{"formula": "AuIn", "sg": "R-3m, no. 166", "xc": "PBE+D3(BJ)", "formation enthalpy [eV per atom]": -0.11, "experimental value": "AuIn (phase not stated): formation enthalpy -10.8 kcal/mol (298.15 K)"}
{"formula": "Nb2CuCo", "sg": "P4/mmm, no. 123", "xc": "r2SCAN", "net spin moment [Bohr magnetons per atom]": 0.00}
{"formula": "LiNbO3-type MgSiO3", "case": "(0001) plane strained biaxially by +2.4%", "xc": "rigid-ion Morse (force field)", "cell volume per atom [Å³/atom]": 9.2, "experimental value": "unstrained MgSiO3 (Pbca): volume 10.39 Å³/atom (diffraction)"}
{"formula": "Ba2La2MnO6", "sg": "I4/mmm, no. 139", "xc": "PBEsol", "formation enthalpy [eV per atom]": -2.71}
{"formula": "Ru2CuAl6", "sg": "C2/m, no. 12", "case": "under 5 GPa", "xc": "optB88-vdW", "density of states N(E) averaged over approximately EF ± 0.2 eV [states/eV per atom]": 0.205}
{"formula": "Ga4Al2P5As", "sg": "Pmm2, no. 25", "xc": "PBEsol", "static relative permittivity": 12.2}
{"formula": "ScB3N4", "sg": "Imm2, no. 44", "xc": "PBE+D3(BJ)", "cell volume per atom [Å³/atom]": 10.4}
{"formula": "HfZr", "sg": "P-6m2", "case": "-1% biaxial strain in the (0001) plane", "xc": "PBEsol", "remark": "without LO-TO splitting", "highest phonon wavenumber at q = 0 (without LO–TO splitting) [cm^-1]": 137}
{"formula": "Ca2Mn2Ni5F18", "sg": "P-1, no. 2", "xc": "PBE+U", "formation enthalpy [eV per atom]": -2.85}
{"formula": "LiAuCuIn", "sg": "F-43m, no. 216", "xc": "PBEsol", "density of states N(E) averaged over approximately EF ± 0.2 eV [states/eV per atom]": 0.258, "⟨vF⟩ [10⁵ m/s]": 12.33}
{"formula": "MnNi2CoB2", "sg": "Cm, no. 8", "xc": "PBEsol", "volumetric mass density [g/cm3]": 8.098, "avg. NN distance rNN [Å]": 2.086, "unit-cell parameter a [Å]": 6.921, "cell length b [Å]": 4.191, "lattice constant c [Å]": 4.971, "conventional unit cell angle β [degrees]": 134.0}
{"formula": "BaPbSn2O6", "sg": "I4mm, no. 107", "case": "constrained to the BaPbTi2O6 lattice", "xc": "LDA", "effective mass of electrons [m₀]": 0.27}
{"formula": "La4FeZnO8", "sg": "P1, no. 1", "xc": "PBE+U", "highest spin moment of any atom [Bohr magnetons]": 3.700}
{"formula": "AuSb2", "sg": "Fm-3m, no. 225", "xc": "PBEsol", "remark": "doubtful", "volumetric mass density [g/cm3]": 9.422, "experimental value": "AuSb2 (aurostibite, pyrite type, Pa-3): density 9.98 g/cm³ (synthetic material)"}
{"formula": "L1₁-ordered PtCu", "xc": "MS2", "cell volume per atom [Å³/atom]": 13.3}
{"formula": "rock-salt AgCl", "xc": "GFN1-xTB (tight binding)", "remark": "without LO-TO splitting", "highest phonon wavenumber at q = 0 (without LO–TO splitting) [cm^-1]": 126, "experimental value": "highest zone-centre phonon 105 cm⁻¹ (290 K, far-infrared reflection)"}
{"formula": "KNbO2S", "sg": "P4mm", "xc": "PBE", "static relative permittivity": 219.4}
{"formula": "shandite Co3Sn2S2", "case": "(0001) plane strained biaxially by +0.5%", "xc": "HSE06", "highest spin moment of any atom [Bohr magnetons]": 0.526, "experimental value": "unstrained Co3Sn2S2 (rhombohedral shandite-type kagome, R-3m): ordered moment 0.269 μB (for Co, 2 K, neutron powder diffraction)"}
{"formula": "Ca3NiReSe7", "sg": "I4mm, no. 107", "case": "under 4.5 GPa", "xc": "PBEsol", "cell volume per atom [Å³/atom]": 20.9}
{"formula": "ordered In0.75Al0.25N", "sg": "Pm, no. 6", "case": "(100) plane strained biaxially by +0.75%", "xc": "r2SCAN", "cell volume per atom [Å³/atom]": 14.3}
{"formula": "Zn7S5Se2", "sg": "I-4m2", "xc": "Stillinger-Weber (force field)", "lowest zone-center optical phonon frequency (negative if imaginary) [cm^-1]": 46.74}
{"formula": "zinc-blende NbN", "xc": "revTPSS", "cell volume per atom [Å³/atom]": 13.6, "experimental value": "NbN (Fm-3m): volume 10.52 Å³/atom (diffraction)"}
{"formula": "ordered Ge0.25Si0.75O2", "sg": "C2, no. 5", "case": "(100) plane strained biaxially by -1.6%", "xc": "HSE06@PBE", "theoretical Eg^dir [eV]": 6.752}
{"formula": "Cd2HgS3", "sg": "P3m1, no. 156", "case": "(0001) plane strained biaxially by +2%", "xc": "PBE", "unit-cell parameter a [Å]": 4.297, "lattice constant c [Å]": 10.13, "volumetric mass density [g/cm3]": 5.345, "avg. NN distance rNN [Å]": 2.586, "smallest first-neighbour distance of cadmium [Å]": 2.577, "distance from cadmium to the furthest atom in its first coordination sphere [Å]": 2.600}
{"formula": "In3NP2", "sg": "P3m1, no. 156", "xc": "LDA", "lowest zone-center optical phonon frequency (negative if imaginary) [cm^-1]": 44.76}
{"formula": "NbMoN2", "sg": "P-3m1, no. 164", "case": "under 15 GPa", "xc": "SCAN", "density of states N(E) averaged over approximately EF ± 0.2 eV [states/eV per atom]": 0.372, "⟨vF⟩ [10⁵ m/s]": 6.433}
{"formula": "Ba2TiSnO6", "sg": "P4/mmm, no. 123", "case": "(100) plane strained biaxially by -2.4%", "xc": "PBE", "mean in-plane stress (negative in compression) [GPa]": -7.954}
{"formula": "W4S3Se5", "sg": "P3m1", "case": "+1% biaxial strain in the (0001) plane", "xc": "PBE+D3(BJ)", "unit-cell parameter a [Å]": 3.264, "lattice constant c [Å]": 24.98, "volumetric mass density [g/cm3]": 8.839, "avg. NN distance rNN [Å]": 2.480, "smallest first-neighbour distance of selenium [Å]": 2.532, "distance from selenium to the furthest atom in its first coordination sphere [Å]": 2.541}
{"formula": "WSSe", "sg": "P3m1", "case": "+2.4% biaxial strain in the (0001) plane", "xc": "HSE06@PBE", "theoretical Eg^dir [eV]": 1.422, "experimental value": "WSSe (alloy, P63/mmc): optical gap 1.77 eV (1 layer, micro-photoluminescence peak)"}
{"formula": "WMo3Si8", "sg": "C2/m", "case": "+1.6% biaxial strain in the (001) plane", "xc": "r2SCAN", "unit-cell parameter a [Å]": 8.583, "cell length b [Å]": 3.257, "lattice constant c [Å]": 12.34, "volumetric mass density [g/cm3]": 7.016, "avg. NN distance rNN [Å]": 2.604, "smallest first-neighbour distance of silicon [Å]": 2.598}
{"formula": "Ag5In3Sb4", "sg": "Pmm2, no. 25", "xc": "revPBE+D3(BJ)", "remark": "doubtful: it includes the strain energy of another functional's geometry", "formation enthalpy [eV per atom]": 0.09}
{"formula": "c-ZrO2", "xc": "WC", "effective mass of electrons [m₀]": 0.76}